We ran PET-OMat-S (machine-learned potential) on Lu3Ni2O6 (I4/mmm) and found that its elastic constant C11 is 235.2 GPa, its elastic constant C12 is 59.24 GPa, its elastic constant C13 is 92.29 GPa, its elastic constant C33 is 250.3 GPa and its elastic constant C44 is -20.53 GPa.
When Hf5SnSe12 (F222) is calculated with SG4 (remark: doubtful: the gap is so narrow that the bands may be crossed or inverted), the calculated band gap is 0.11 eV.
When V4GaGe (P4/mmm) is calculated with DFT (LDA) (remark: without LO-TO splitting), the highest zone-center phonon frequency is 338 cm⁻¹.
When MgVAsO2F8 (Cm) (keeping the MgNbVO2F8 lattice) is calculated with HSE06+D3(BJ), the lowest optical phonon at the zone centre (negative if imaginary) is 60.17 cm⁻¹.
When CdZn2S3 (P3m1) (+0.8% biaxial strain in the (11-20) plane) is calculated with GLLB-SC, the mean electron effective mass is 0.19 electron masses.
We ran evGW0@PBEsol on Rb2Mg2PSb (P4mm) and found that its calculated smallest direct gap is 2.101 eV.
We ran DFT-PBEsol on HfSnGe2O8 (Cmmm) and found that its formation energy is -2.11 eV per atom.
When LuInV2O8 (I-4) is calculated with BEEF-vdW, the bulk modulus is 136 GPa.
When Mg3InGaO6 (R3m) is calculated with DFT-HSE06 (remark: doubtful), the hole mass (harmonic mean over directions) is 2.093 m_e.
We ran OFR2 on ordered Mg0.5Zn0.5S (P-4m2) (biaxially strained by +1% in the (001) plane) and found that its energy relative to the unstrained cell is 0.549 meV/atom and its mean in-plane stress, positive in tension is 0.726 GPa.
We ran DFT (LDA) on InGeGaTe3 (I4mm) (biaxially strained by +2% in the (100) plane, cell otherwise fixed) (remark: doubtful: the average over energy may be far from the value at the Fermi level itself, and can even change the other way) and found that its density of states within about 0.2 eV of the Fermi level is 0.363 states/eV per atom.
When MnCoP4 (P2/m) (keeping the MnRuP4 lattice) is calculated with TM, the net magnetic moment is 0.16 μB per atom.
When K4ZnP2 (R-3m) is calculated with PBEsol+D3(BJ), the volume is 31.3 Å³ per atom. When K4ZnP2 (R-3m) is measured, the volume is 34.53 Å³/atom (diffraction).
When cubic perovskite AgTaO3 is calculated with DFT-r2SCAN (remark: without LO-TO splitting), the highest zone-center phonon frequency is 554 cm⁻¹.
When V3AgCu (I4mm) is calculated with DFT (LDA), the calculated band gap is 0.00 eV.
We ran DFT-r2SCAN on ordered Cs0.5Rb0.5Cl (P4/mmm) and found that its lattice constant a is 4.036 Å, its lattice constant c is 8.094 Å, its density is 3.643 g/cm³ and its mean distance to the nearest neighbour is 3.472 Å.